Simulation summary

ordered InP<sub>0.4</sub>As<sub>0.6</sub> [#119] was studied in revPBE0 (remark: doubtful: the k-mesh, or the interpolation on it, may be too coarse), where its computed bandgap equals 1.25 eV. Experimentally, InP0.4As0.6 (alloy, F-43m) has a band gap of 0.79 eV (film, 77 K, photoluminescence).
Within PBE0, tetradymite-type Bi<sub>2</sub>Te<sub>2</sub>Se [#166] (ε_[11-20] = +4.5%, uniaxial) is found to have a computed bandgap of 0.87 eV. Measurements on unstrained Bi2Te2Se (kawazulite, rhombohedral tetradymite-type, R-3m) find a band gap of 0.3 eV (single crystal, 295 K, infrared reflectance with Kramers-Kronig analysis).
Within HSE06+D3(BJ), C<sub>4</sub>H<sub>5</sub>N<sub>2</sub>O<sub>3</sub>P [#14] (pressure: 4 GPa) is found to have a computed bandgap of 3.84 eV.
Within LDA, Ti4TaCrGe4 [P3m1] is found to have a computed bandgap of 0.00 eV.
Within HSE03, palladium diphosphide [#205] is found to have a computed bandgap of 0.24 eV. Measurements on PdP2 (C2/c) find a band gap of 0.65 eV.
Within HSE, BaIn2SnO6 [R-3] is found to have a computed bandgap of 3.95 eV.
Within r²SCAN+rVV10, TaCoPtAl5 [Pmm2] is found to have a computed bandgap of 0.00 eV.
carbon diselenide [#167] (pressure: 1 GPa) was studied in DD-r²SCANH, where its computed bandgap equals 3.70 eV.
Ca<sub>4</sub>H<sub>6</sub>BrCl [#12] (ε_[010] = -3%, uniaxial) was studied in HSE, where its computed bandgap equals 2.55 eV.
Within HSE06+D3(BJ), Nb2Te9 [C2/c] (on the lattice of V2Te9) is found to have a computed bandgap of 0.58 eV.
Fe<sub>2</sub>PdPtTe<sub>8</sub> [#12] (+2% biaxial strain parallel to (001)) was studied in v2-sregTM, where its computed bandgap equals 0.00 eV.
Within r²SCAN, W<sub>3</sub>MoCu<sub>2</sub>Al<sub>10</sub> [#123] (+0.5% biaxial strain parallel to (001)) is found to have a computed bandgap of 0.00 eV.
lanthanum yttrium oxide [#74] was studied in HLE16 (remark: doubtful), where its computed bandgap equals 1.90 eV.
In<sub>8</sub>N<sub>2</sub>AsP<sub>3</sub>Sb<sub>2</sub> [#5] was studied in r²SCANh, where its computed bandgap equals 0.45 eV.
Within GGA-PBEsol, calcium ferrite-type CaAl<sub>2</sub>O<sub>4</sub> [#62] (-1.5% biaxial strain parallel to (001)) is found to have a computed bandgap of 4.72 eV.
Within DD-RSH-CAM, C10H10Cl2HgN6O2 [P-1] is found to have a computed bandgap of 6.08 eV.
Pb<sub>2</sub>TaO<sub>4</sub> [#139] was studied in SCAN+rVV10, where its computed bandgap equals 0.00 eV.
La6AgAuO12 [C2/m] (-4.5% biaxial strain in the (001) plane, other dimensions held) was studied in GGA-PBEsol, where its computed bandgap equals 1.48 eV.
Within r²SCAN, NaCuCoTeSe [#156] (cell parameters taken from NaCuMnTeSe) is found to have a computed bandgap of 0.00 eV.
Within HSE, CuP<sub>2</sub>CrSe<sub>6</sub> [#5] is found to have a computed bandgap of 1.37 eV.
Within HSE06@PBE, Cs<sub>2</sub>Te<sub>3</sub> [#36] (ε_[100] = -2%, uniaxial) is found to have a computed bandgap of 1.10 eV.
HfTi3Se8 [C2/m] (+1.5% biaxial strain in the (001) plane, other dimensions held) was studied in GGA-PBEsol, where its computed bandgap equals 0.00 eV.
Hg5STe4 [Imm2] was studied in HSE, where its computed bandgap equals 0.00 eV.
La2Rh4FeAs3 [P-4m2] was studied in HSE03, where its computed bandgap equals 0.00 eV.